First-principles data

EAM (force field) gives Fe4Pd3Ni (I4/mmm) ((001) plane strained biaxially by -0.8%) an average volume per atom of 12.9 Å³/atom.
DFT-PBEsol gives Ni3Sb (I4/mmm) a formation energy per atom of -0.16 eV/atom. Experimentally, Ni3Sb (δ, Pmmn) has a formation enthalpy of -75.3 kJ/mol.
TM predicts that Ba4Mg3Zn (P4/mmm) (remark: doubtful: it includes the strain energy of another functional's geometry) has a formation energy per atom of -0.04 eV/atom.
MACE-MPA-0 (machine-learned potential) predicts that Nb3Ir (Pm-3n) has an average volume per atom of 17.4 Å³/atom. In experiments on it, the volume is 16.92 Å³/atom (diffraction).
DFT-r2SCAN gives Nb4Re (I4/m) a DOS near EF (about ±0.2 eV) of 0.810 states/eV per atom.
HSE03 gives Hf2RuPdAs2 (I-42d) a theoretical Eg (direct) of 0.765 eV.
r2SCAN+D3(BJ) gives C10H12N2 (Cc) a lowest Γ-point phonon frequency excluding acoustic modes (imaginary reported as negative) of 20.75 cm⁻¹.
DFT-PBEsol predicts that rock-salt ZnS has a DOS near EF (about ±0.2 eV) of 0.240 states/eV per atom and an average Fermi velocity of 3.665 10⁵ m/s.
DFT-r2SCAN gives Ca3Sc2O6 (I4/mmm) a hole eff. mass (directional harmonic avg.) of 1.245 mₑ.
HSE06+D3 predicts that C3H9ClSi (P21/m) (at a pressure of 1 GPa) has a lattice parameter a of 6.045 Å, a lattice parameter b of 7.392 Å, a unit-cell parameter c of 6.352 Å, a D_calc of 1.272 g cm⁻³, an average nearest-neighbor distance ⟨dNN⟩ of 1.216 Å and a distance from chlorine to the closest atom in its first coordination shell of 2.099 Å. In experiments on C3H9ClSi (P21/m), a = 6.292, b = 7.735, c = 6.745 Å (single crystal, 157 K, single-crystal X-ray diffraction, on the paper's own axes).
AM05 predicts that tetragonal rutile SnO2 ((100) plane strained biaxially by +1.5%) has a hole eff. mass (directional harmonic avg.) of 1.604 mₑ, an energy difference ΔE with respect to the unstrained lattice of 4.381 meV/atom and a mean biaxial stress (tension positive) of 3.926 GPa.
DFT (LDA) gives Rh4AuMg3 (I41/amd) (at 5 GPa) a DOS near EF (about ±0.4 eV) of 0.839 states/eV per atom.